Simulation summary

formula; space group; case; functional; remark; mean atomic volume [A^3/atom]; lab value
FrInO₂; I4̄2d, tetragonal; -2% [100] uniaxial strain; SCAN+rVV10; -; 21.3; -
Li₂AlBSe₄; I4̄, tetragonal; -; r²SCAN+D4; -; 20.3; -
Ag₂ZnPbSe₄; I4̄2m, tetragonal; at 3 GPa; HSE06; -; 25.9; -
A15 tungsten; -; -; r²SCAN+rVV10; -; 15.9; volume = 16.42 Å³/atom (diffraction)
ordered Hg₀.₂₅Cd₀.₇₅Se; P4̄3m, cubic; -; HSE06; -; 29.1; -
Pb₃Nb₂O₈; R3̄m, rhombohedral; -; r2SCAN; -; 16.2; -
Nb₂TiSnS₈; P1̄, triclinic; -; HSE06+D3(BJ); -; 19.3; -
CuAu₂SbSe₄; I4̄, tetragonal; -; PET-OMat-S (machine-learned potential); -; 26.3; -
ZnMg4Se2Te3; I-4m2; -; PBEsol; -; 29.3; -
ScPtAs; F4̄3m, cubic; -; MACE-MPA-0 (machine-learned potential); -; 19.3; -
CuGaSiO4; Imma; -; PBEsol; -; 9.7; -
ordered Mg₀.₂Cd₀.₈S₀.₄Se₀.₆; R3m, rhombohedral; -1.5% [0001] uniaxial strain; PBEsol; -; 26.1; -
Co₄HfNbSi₄; Cmmm, orthorhombic; +1.6% [100] uniaxial strain; MACE-MPA-0 (machine-learned potential); -; 13.1; -
Mn₂Al; I4/mcm, tetragonal; -; PET-OMat-S (machine-learned potential); not the ground state; 13.0; -
YSc₂AlN₄; R3̄m, rhombohedral; at 3 GPa; HSE06; -; 11.2; -
CaCu₂SiS₄; I4̄2m, tetragonal; -; PBEsol; -; 19.1; -